{"formula": "CaInI2Br", "sg": "P2_1/m", "xc": "r²SCAN+rVV10", "volume [Å³ per atom]": 38.7}
{"formula": "Nb4GaC2P", "sg": "P-6m2", "xc": "r2SCAN meta-GGA", "volume [Å³ per atom]": 14.1}
{"formula": "Mg2GeS4", "sg": "Pnma", "xc": "r2SCAN meta-GGA", "volume [Å³ per atom]": 20.6}
{"formula": "YCrO3", "sg": "Pnma", "xc": "r²SCAN+U", "volume [Å³ per atom]": 10.9}
{"formula": "ZrHf (75% Hf)", "sg": "P6_3/mmc", "case": "substitutionally disordered alloy", "xc": "r2SCAN meta-GGA", "volume [Å³ per atom]": 22.6}
{"formula": "LaIn0.75Sc0.25O3", "sg": "Pnma", "case": "substitutionally disordered alloy", "xc": "r2SCAN meta-GGA", "volume [Å³ per atom]": 13.9}
{"formula": "pyrite-type PbO2", "sg": "Pa-3", "xc": "r2SCAN meta-GGA", "volume [Å³ per atom]": 12.9, "lab value": "PbO2 (P42/mnm): volume 13.87 Å³/atom (diffraction)"}
{"formula": "Sr0.3Ba2.7V2O8", "sg": "R-3m", "case": "substitutionally disordered alloy", "xc": "r2SCAN meta-GGA", "volume [Å³ per atom]": 15.7}
{"formula": "Hf2.25Ti0.75Ni20B6", "sg": "Fm-3m", "case": "substitutionally disordered alloy", "xc": "r2SCAN meta-GGA", "volume [Å³ per atom]": 10.1}
{"formula": "Y0.733Ba0.267Si", "sg": "Cmcm", "case": "substitutionally disordered alloy", "xc": "r2SCAN meta-GGA", "volume [Å³ per atom]": 24.0}
{"formula": "Sr0.619Ba0.381TiO3", "sg": "Pm-3m", "case": "substitutionally disordered alloy", "xc": "r2SCAN meta-GGA", "remark": "The cell didn't keep the structure that is given, since the atoms of one kind of site moved 0.09 Å together, so its values are those of a distorted form", "volume [Å³ per atom]": 12.3}
{"formula": "Cu2Hg0.5Fe0.5SiS4", "sg": "Pmn2_1", "case": "substitutionally disordered alloy", "xc": "r2SCAN meta-GGA", "volume [Å³ per atom]": 18.5}
{"formula": "Lu0.1Bi0.9VO4", "sg": "I4_1/a", "case": "substitutionally disordered alloy", "xc": "r2SCAN meta-GGA", "volume [Å³ per atom]": 12.6}
{"formula": "Ni2GaO4", "sg": "Fd-3m", "xc": "r2SCAN meta-GGA", "volume [Å³ per atom]": 9.8}
{"formula": "CdS0.625Te0.375", "sg": "P63mc", "case": "random alloy", "xc": "r²SCAN+rVV10", "volume [Å³ per atom]": 28.3}
{"formula": "calcium-ferrite-type CaCo2O4", "xc": "r2SCAN meta-GGA", "volume [Å³ per atom]": 9.3}
{"formula": "(Ta0.875Nb0.125)2O5", "sg": "C2/c", "case": "substitutionally disordered alloy", "xc": "r2SCAN meta-GGA", "volume [Å³ per atom]": 12.0}
{"formula": "Zn3Ta2O8", "sg": "C2/c", "xc": "r2SCAN meta-GGA", "volume [Å³ per atom]": 12.2, "lab value": "volume 12.26 Å³/atom (diffraction)"}
{"formula": "Lu0.375Sc0.625VO4", "sg": "I4_1/amd", "case": "substitutionally disordered alloy", "xc": "r2SCAN meta-GGA", "volume [Å³ per atom]": 12.1}
{"formula": "Al3RhC3", "sg": "R-3m", "case": "substitutionally disordered alloy", "xc": "r2SCAN meta-GGA", "remark": "The cell didn't keep the structure that is given, since its atoms moved up to 1.4 Å from their sites, so its values are those of a distorted form; Its Rh was calculated without spin, though such an ion may have a moment. In our three tests the state with spin was the lower, so these values may be a wrong state's", "volume [Å³ per atom]": 11.7}
{"formula": "CaAuP", "sg": "P63/mmc", "xc": "r2SCAN meta-GGA", "volume [Å³ per atom]": 20.8, "lab value": "volume 20.47 Å³/atom (diffraction)"}
{"formula": "Mn3Nb6O11", "sg": "P-3m1", "xc": "r²SCAN+U", "volume [Å³ per atom]": 12.3}
{"formula": "Cu2Cd0.083Mg0.917SiSe4", "sg": "Pmn2_1", "case": "substitutionally disordered alloy", "xc": "r2SCAN meta-GGA", "volume [Å³ per atom]": 22.0}
{"formula": "Si0.967Ta0.033C", "sg": "F-43m", "case": "substitutionally disordered alloy", "xc": "r2SCAN meta-GGA", "volume [Å³ per atom]": 10.4}